First-principles data

[PET-OMat-S (machine-learned potential)] MnFe3Pd2Co2 [P4mm]: B0 = 163 GPa
[PET-MAD-S 1.6 (machine-learned potential)] zinc-blende mercury selenide [F-43m], +2.4% biaxial strain in the (111) plane: atomic volume = 30.6 Å³ per atom [measured: unstrained HgSe (F-43m): volume = 28.07 Å³/atom (diffraction)]
[PBE0] high-temperature clinoenstatite (magnesium metasilicate), +3% biaxial strain in the (001) plane: theoretical minimum vertical band gap = 7.399 eV [measured: unstrained MgSiO3 (enstatite, Pbca): band gap = 8.8 eV (300 K, normal-incidence specular reflectance)]
[DFT (PBEsol)] ordered Sc0.5In0.5N [C2/m]: electron effective mass m* = 0.44 mₑ
[DFT (PBEsol)] SnS (tin monosulfide), 2D form, +3.2% uniaxial strain along a shortest lattice vector: lowest Γ-point phonon frequency excluding acoustic modes (imaginary reported as negative) = -59.79 cm⁻¹
[DFT (r2SCAN)] YNi3Al4O12 [Im-3]: highest spin moment of any atom = 0.950 μB
[SevenNet-l3i5 (machine-learned potential)] PbZnSSe [P4/mmm], at 4 GPa: atomic volume = 22.2 Å³ per atom
[GW (G0W0 from LDA)] CdI2-type hafnium diselenide: theoretical energy band gap = 0.71 eV [measured: band gap = 1.13 eV (CdI2 type, indirect, optical absorption)]
[DFT (PBEsol)] CuPt-ordered In0.5Ga0.5Sb, +2% biaxial strain in the (0001) plane (remark: without LO-TO splitting): highest phonon wavenumber at q = 0 (without LO–TO splitting) = 201 cm⁻¹
[PBE+D4] ordered Ga0.5Al0.5As [Pmc21]: atomic volume = 22.8 Å³ per atom
[DFT (PBE)] Cs2Pb2Cl3I3 [P-4m2], at 3 GPa: theoretical minimum vertical band gap = 1.639 eV
[DFT (PBEsol)] ordered Sc0.5Al0.5N [R-3m]: lowest Γ-point phonon frequency excluding acoustic modes (imaginary reported as negative) = 217.1 cm⁻¹, average high-frequency dielectric constant = 8.111
[GFN1-xTB (tight binding)] Ga7AlP3As5 [Pm], +2% biaxial strain in the (001) plane: atomic volume = 23.8 Å³ per atom
[DFT (PBEsol)] ZrPI, sheet, +3% biaxial strain in its plane: E_strain = 15.04 meV atom⁻¹, mean in-plane 2D stress (positive = tensile) = 1.804 N/m
[DFT (PBE)] CdZn5O6 [Cm], -3% biaxial strain in the (010) plane: average in-plane stress (tensile positive) = -4.524 GPa
[DFT (PBE)] WS2 (tungsten disulfide), 2D form, -0.8% biaxial strain in its plane: lowest Γ-point phonon frequency excluding acoustic modes (imaginary reported as negative) = 289.1 cm⁻¹
[DFT (PBEsol)] beta-cristobalite-type GeO2 [I-42d]: D_calc = 3.594 g/cm3, mean distance to the closest neighbouring atom = 1.754 angstrom, a-axis length = 5.078 angstrom, cell length c = 7.498 angstrom, average distance from the Ge site to its 4 nearest neighbors = 1.754 angstrom [measured: GeO2 (tetragonal, P42/mnm): density = 6.24 g/cm³]
[DFT (r2SCAN)] Hf3NbO8 [I-42m] (remark: doubtful: it includes the strain energy of another functional's geometry): ΔHf = -3.50 eV per atom
[SevenNet-0 (machine-learned potential)] La2PbSnO6 [R-3]: ΔHf = -2.41 eV per atom
[MACE-MPA-0 (machine-learned potential)] MgCuSn2H6 [Amm2]: atomic volume = 14.1 Å³ per atom
[GLLB-SC] GaN (gallium nitride), +1% biaxial strain in the (0001) plane: hole conductivity effective mass (directional harmonic mean) = 0.427 mₑ [measured: unstrained GaN (hexagonal, P63mc): hole mass = 0.8 m_e (300 K)]
[DFT (PBE)] B1 lead selenide, at 4 GPa: atomic volume = 27.9 Å³ per atom [measured: PbSe (Fm-3m) at ambient pressure: volume = 28.45 Å³/atom (120 K, diffraction)]
[DFT (PBE)] Sr2CaCl6 [I4/mmm]: hole conductivity effective mass (directional harmonic mean) = 2.239 mₑ
[MACE-MPA-0 (machine-learned potential)] Ni4TiPbO8 [F-43m] (remark: not the ground state): atomic volume = 11.3 Å³ per atom
[PBEsol0] CaAl2Si2O8 [P-3c1]: theoretical minimum vertical band gap = 7.129 eV
[PBE+D3(BJ)] InGaSe2 [R3m]: hole conductivity effective mass (directional harmonic mean) = 0.120 mₑ, G_Hill = 17.29 GPa, aggregate Young's modulus Y (VRH) = 43.17 GPa, C11 = 75.04 GPa, C12 = 21.73 GPa
[PBEsol+D3(BJ)] Mg3SeTe2 [Imm2], -1.5% uniaxial strain along [100]: theoretical energy band gap = 1.97 eV
[DFT (PBEsol)] B1 vanadium carbide, at 5 GPa (remark: without LO-TO splitting): highest phonon wavenumber at q = 0 (without LO–TO splitting) = 590 cm⁻¹
[MACE-MPA-0 (machine-learned potential)] ordered Si0.5Ge0.5 [P3m1], +1.5% biaxial strain in the (11-20) plane: atomic volume = 22.2 Å³ per atom
[DFT (PBE)] SiGe2C [P-4m2], +1.5% uniaxial strain along [100]: theoretical energy band gap = 0.00 eV
[PET-OMat-S (machine-learned potential)] In4Al2N3P3 [Cm]: atomic volume = 18.9 Å³ per atom
[vdW-DF] BN (boron nitride) [P-6m2], +4.5% biaxial strain in the (0001) plane (remark: doubtful): electron effective mass m* = 1.22 mₑ